Calculations on Fe$_{6}$Si$_{2}$P [P-62m, #189] with r2SCAN yield a maximum magnetic moment on an individual atom of 2.46 μ_B, a J$_{s}$ of 1.38 T, a magnitude of the spin polarization at the Fermi level of 63 % and an energetic preference for ferromagnetism over the lowest-lying alternative ordering of 63 meV per magnetic atom. With r2SCAN, we obtain for Ba$_{2}$Mg$_{14}$Pt$_{8}$Cu$_{21}$ [R-3m, #166] a mass per unit volume of 7.97 g/cm³, a formation energy ΔE$_{cp}$ relative to the most competing phases of 59 meV/atom, a crystal binding energy relative to isolated atoms of 3.79 eV/atom and a density of states at the Fermi energy of 0.41 per eV per atom. Calculations on DyYF6 [P321] with HSE06 (remark: 4f levels left out) yield a calculated band gap E$_{g}$ of 10.08 eV. Calculations on Rb$_{3}$Pd$_{9}$Ge$_{4}$Si$_{2}$ [Cm, #8] with r2SCAN yield a mass per unit volume of 7.56 g/cm³, a formation energy ΔE$_{cp}$ relative to the most competing phases of 33 meV/atom, a crystal binding energy relative to isolated atoms of 4.03 eV/atom and a density of states at the Fermi energy of 0.17 per eV per atom. Calculations on YCo2Ga [Pmma] (elements: metals) with r2SCAN yield a lowest formation energy of an A$_{B}$ + B$_{A}$ antisite defect pair of 0.39 eV. With r2SCAN, we obtain for Hf$_{5}$NbC$_{6}$ [P-3m1, #164] a mass per unit volume of 11.93 g/cm³, a formation energy ΔE$_{cp}$ relative to the most competing phases of 9 meV/atom, a crystal binding energy relative to isolated atoms of 8.01 eV/atom and a density of states at the Fermi energy of 0.20 per eV per atom. Calculations on Tl$_{3}$AsO$_{4}$ [P6$_{3}$, #173] with HSE06 yield a formation enthalpy of -1.08 eV/atom. With r2SCAN, we obtain for the MgTiS$_{2}$ (11-28) surface [P6$_{3}$/mmc, #194] a surface energy σ of 0.96 J/m². Calculations on BeGaAlO4 [R-3] with r2SCAN yield a mass per unit volume of 3.76 g/cm³, a formation energy ΔE$_{cp}$ relative to the most competing phases of 46 meV/atom and a crystal binding energy relative to isolated atoms of 5.84 eV/atom. Calculations on the CaCu$_{3}$Al$_{2}$ (110) surface [Cmmm, #65] with the study of adsorption in HSE06+D4 (starting from r2SCAN's structures) yield a H adsorption energy (HSE06+D4) of -0.28 eV, a N adsorption energy (HSE06+D4) of -0.96 eV and an E$_{ads}$(H) − E$_{ads}$(N) (HSE06+D4) of 0.67 eV. Calculations on Sb$_{4}$Te$_{3}$ [R-3m, #166] with r2SCAN+D4 yield a bulk modulus K of 32 GPa. Calculations on ZrAl$_{4}$C$_{4}$ [P-3m1, #164] with HSE06 yield a calculated band gap E$_{g}$ of 0.36 eV. When BaRuO3 (R-3m) is measured, the volume is 13.78 Å³/atom (diffraction). Calculations on BaRuO$_{3}$ [P6$_{3}$/mmc, #194] with r2SCAN yield an average volume per atom of 14.5 A^3/atom. With r2SCAN+rVV10, we obtain for Hg2Cd3S5 [I-4m2] a formation enthalpy of -0.55 eV/atom. With r2SCAN+rVV10, we obtain for ZrOSe [P213] a bulk modulus K of 138 GPa. With the study of doping limits (r2SCAN, against HSE06's band edges), we obtain for ordered CdTe$_{0.5}$S$_{0.5}$ [I-42d, #122] a depth of the n-type pinning level below the bottom of the conduction band of -0.69 eV and a p-type pinning level E$_{pin}$ − E$_{VBM}$ of -0.15 eV.